{"formula": "Cs2ZrO3", "sg": "Cmcm", "xc": "HSE", "calculated largest energy gap near the Fermi level [eV]": 5.444, "calculated energy of the lowest unoccupied state relative to the highest occupied state [eV]": 5.444}
{"formula": "M'-type gadolinium tantalate", "case": "K incorporated on the Gd sublattice (K_Gd), site fraction 1/4", "xc": "HSE", "calculated largest energy gap near the Fermi level [eV]": 3.275, "calculated energy of the lowest unoccupied state relative to the highest occupied state [eV]": 0.000, "net μ_spin per cell [Bohr magnetons]": 19, "largest on-site spin moment [Bohr magnetons]": 6.847}
{"formula": "KPuCO5", "sg": "P6_3/mmc, No. 194", "case": "neutral O vacancy (V_O) (1-fold site), 48-site supercell", "xc": "HSE", "remark": "doubtful", "calculated largest energy gap near the Fermi level [eV]": 1.691}
{"formula": "Li5AuO4", "sg": "C2/m", "case": "P substituting for O, 1 in 16", "xc": "GW (G₀W₀@r2SCAN)", "calculated largest energy gap near the Fermi level [eV]": 2.101, "calculated energy of the lowest unoccupied state relative to the highest occupied state [eV]": 2.101}
{"formula": "Cu2HgSiS2Te2", "sg": "C2, No. 5", "xc": "r2SCAN+rVV10", "calculated largest energy gap near the Fermi level [eV]": 0.406, "calculated energy of the lowest unoccupied state relative to the highest occupied state [eV]": 0.406}
{"formula": "Zn2PN3", "sg": "Cmc21", "case": "Pb substituting for Zn, 1 in 12", "xc": "r2SCAN+rVV10+SOC", "calculated largest energy gap near the Fermi level [eV]": 2.112, "calculated energy of the lowest unoccupied state relative to the highest occupied state [eV]": 2.112, "experiment": "undoped Zn2PN3 (Cmc21): band gap 3.8 eV (powder, 295 K, diffuse reflectance)"}
{"formula": "Cu4Ga3AlO8", "sg": "P2/m", "case": "neutral Al-on-Ga antisite (site 2 of 3), 32-atom cell", "xc": "r²SCAN", "calculated largest energy gap near the Fermi level [eV]": 1.589, "calculated energy of the lowest unoccupied state relative to the highest occupied state [eV]": 1.589}
{"formula": "InAlAsSb", "sg": "R3m, No. 160", "case": "neutral Al vacancy (V_Al), 28-site supercell", "xc": "HSE", "remark": "doubtful: a hybrid seldom loses a moment, so this one has probably kept a false state from its start", "calculated largest energy gap near the Fermi level [eV]": 0.369, "calculated energy of the lowest unoccupied state relative to the highest occupied state [eV]": 0.000, "net μ_spin per cell [Bohr magnetons]": 0.000, "largest on-site spin moment [Bohr magnetons]": 0.000}
{"formula": "AgAlSiS4", "sg": "I-4", "xc": "HSE", "calculated largest energy gap near the Fermi level [eV]": 4.089, "calculated energy of the lowest unoccupied state relative to the highest occupied state [eV]": 4.089}
{"formula": "Mo4SSe5Te2", "sg": "P1, No. 1", "xc": "HSE", "calculated largest energy gap near the Fermi level [eV]": 1.105, "calculated energy of the lowest unoccupied state relative to the highest occupied state [eV]": 1.105}
{"formula": "ZrS2I2", "case": "sheet", "xc": "HSE", "calculated largest energy gap near the Fermi level [eV]": 2.406, "calculated energy of the lowest unoccupied state relative to the highest occupied state [eV]": 2.406}
{"formula": "iron tetrachloride (FeCl4)", "sg": "Cmmm, No. 65", "case": "neutral Cl vacancy (V_Cl) (2-fold site), 40-site supercell", "xc": "HISS", "remark": "doubtful", "calculated largest energy gap near the Fermi level [eV]": 0.636}
{"formula": "Cs2SnSb2", "sg": "C2/c", "case": "neutral Sb vacancy, 30-atom cell", "xc": "RS-DDH", "calculated largest energy gap near the Fermi level [eV]": 0.832, "calculated energy of the lowest unoccupied state relative to the highest occupied state [eV]": 0.832, "net μ_spin per cell [Bohr magnetons]": 1, "largest on-site spin moment [Bohr magnetons]": 0.151}
{"formula": "SnSi7Ge8", "sg": "Pmm2", "case": "neutral Si-on-Ge antisite (site 3 of 6), 32-atom cell", "xc": "r²SCAN", "calculated largest energy gap near the Fermi level [eV]": 0.494, "calculated energy of the lowest unoccupied state relative to the highest occupied state [eV]": 0.494}
{"formula": "PbZrO3", "sg": "Pbam", "case": "Ge substituting for Pb (8-fold site), 1 in 8", "xc": "LDA", "calculated largest energy gap near the Fermi level [eV]": 2.406, "calculated energy of the lowest unoccupied state relative to the highest occupied state [eV]": 2.406}
{"formula": "pyrite-type GeN2", "sg": "Pa-3", "case": "Mg substituting for Ge, 25% Mg", "xc": "GGA-PBEsol", "remark": "doubtful: the cells may be in different spin or electronic states, so their differences needn't come from the stated change", "calculated largest energy gap near the Fermi level [eV]": 1.634}
{"formula": "Cs2CdS2", "sg": "Ibam, No. 72", "case": "Ga incorporated on the Cd sublattice (Ga_Cd), site fraction 1/6", "xc": "LDA", "remark": "doubtful: the moment doesn't fit the electron count, so bands are partly filled on this k-mesh", "calculated largest energy gap near the Fermi level [eV]": 1.681, "calculated energy of the lowest unoccupied state relative to the highest occupied state [eV]": 0.000}
{"formula": "3C-SiC", "sg": "F-43m", "xc": "CAM-B3LYP", "calculated largest energy gap near the Fermi level [eV]": 5.417, "calculated energy of the lowest unoccupied state relative to the highest occupied state [eV]": 5.417, "experiment": "band gap 2.23 eV (3C, 300 K)"}
{"formula": "beta-bismuth niobate", "case": "Ir incorporated on the Nb sublattice (Ir_Nb) (site 1 of 2), site fraction 1/4", "xc": "HSE", "calculated largest energy gap near the Fermi level [eV]": 1.548, "calculated energy of the lowest unoccupied state relative to the highest occupied state [eV]": 1.548, "net μ_spin per cell [Bohr magnetons]": 2, "largest on-site spin moment [Bohr magnetons]": 0.838, "experiment": "BiNbO4 (P-1): optical gap 3.36 eV (at an unstated temperature, by diffuse reflectance, on a polycrystal)"}
{"formula": "ScGa2Al3N6", "sg": "P3m1, No. 156", "case": "neutral Ga antisite on the Al site (Ga_Al) (site 1 of 3), 36-site supercell", "xc": "DD-r2SCANH", "calculated largest energy gap near the Fermi level [eV]": 4.635, "calculated energy of the lowest unoccupied state relative to the highest occupied state [eV]": 4.635}
{"formula": "BaBPO5", "sg": "P3121", "xc": "GGA-PBEsol", "calculated largest energy gap near the Fermi level [eV]": 5.585, "calculated energy of the lowest unoccupied state relative to the highest occupied state [eV]": 5.585}
{"formula": "CuAlI4", "sg": "I-4, No. 82", "case": "In incorporated on the Al sublattice (In_Al), site fraction 1/5", "xc": "DD-RSH-CAM", "calculated largest energy gap near the Fermi level [eV]": 4.563, "calculated energy of the lowest unoccupied state relative to the highest occupied state [eV]": 4.563}
{"formula": "β-tungsten trioxide", "sg": "Pbcn, No. 60", "case": "vanadium incorporated on the W sublattice, site fraction 1/8", "xc": "SCAN+rVV10", "calculated largest energy gap near the Fermi level [eV]": 1.493, "calculated energy of the lowest unoccupied state relative to the highest occupied state [eV]": 0.000, "experiment": "WO3 (P21/c): band gap 2.6 eV (n-type)"}
{"formula": "RbKAlF5", "sg": "Pmmm, No. 47", "case": "Cl incorporated on the F sublattice (Cl_F) (2-fold site), site fraction 1/20", "xc": "HSE", "calculated largest energy gap near the Fermi level [eV]": 7.197, "calculated energy of the lowest unoccupied state relative to the highest occupied state [eV]": 7.197}